First-principles data

## rhombohedral AlBiO₃
WC results
calculated E_gap: 2.76 eV

## TaNb2N3 (space group P-3m1), at 5 GPa
PBE results
D(E) averaged from about 0.2 eV below to about 0.2 eV above EF: 0.447 states/eV per atom

## Al₃Ga₃In₂N₈ (space group Pm, monoclinic)
PBE results
remark: doubtful: the differences between the cells may be largely numerical noise or rounding
electron effective mass: 0.17 m_e

## BeLiP (space group P4/nmm, tetragonal)
PBE+D3(BJ) results
compression modulus: 71 GPa

## SnInTe₂ (space group P4/mmm, tetragonal)
MACE-MPA-0 (machine-learned potential) results
lowest zone-center optical phonon frequency (negative if imaginary): 29.67 1/cm

## TiGeSi (space group Pmc2₁, orthorhombic)
PBEsol results
calculated E_gap: 0.00 eV

## Al₂SeS (space group P6₃mc, hexagonal)
PET-MAD-S 1.6+D3(BJ) (machine-learned potential) results
remark: without LO-TO splitting
highest phonon wavenumber at q = 0 (without LO–TO splitting): 454 1/cm

## SnCuCo₂ (space group F4̄3m, cubic), at 1.5 GPa
r²SCAN results
total magnetic moment per atom: 0.77 Bohr magnetons per atom

## CdPd₂Ca (space group Fm3̄m, cubic)
optB88-vdW results
D(E) averaged from about 0.2 eV below to about 0.2 eV above EF: 0.438 states/eV per atom
average band velocity magnitude at EF: 7.054 10⁵ m/s
elastic constant C11: 79.72 GPa
elastic constant C12: 83.14 GPa
elastic constant C44: 43.18 GPa

## FePO4 (space group Cmcm), spins ferromagnetic
PBEsol results
D(E) averaged from about 0.4 eV below to about 0.4 eV above EF: 0.217 states/eV per atom
spin polarisation near the Fermi level: -26.47 %
maximum atom-resolved spin moment: 3.690 μB
experimental value: FePO4 (Pnma): ordered moment = 4.15 μB (for Fe, at 2 K, by neutron diffraction, on a powder)

## GeSe, two-dimensional (2D) nanosheet
LDA results
remark: without LO-TO splitting
highest phonon wavenumber at q = 0 (without LO–TO splitting): 235 1/cm

## NaBiTi2O6 (space group P4mm)
LDA results
cell parameter a: 5.383 Å
unit cell dimension c: 4.033 Å
ρ: 6.021 g/cm3
mean nearest-neighbour distance: 1.953 Å
shortest Na nearest-neighbour distance: 2.439 Å
distance from Na to its farthest first-shell neighbor: 2.734 Å
experimental value: Na0.5Bi0.5TiO3 (alloy, rhombohedral perovskite, R3c): density = 6.01 g/cm³ (ceramic, X-ray density, powder XRD Rietveld)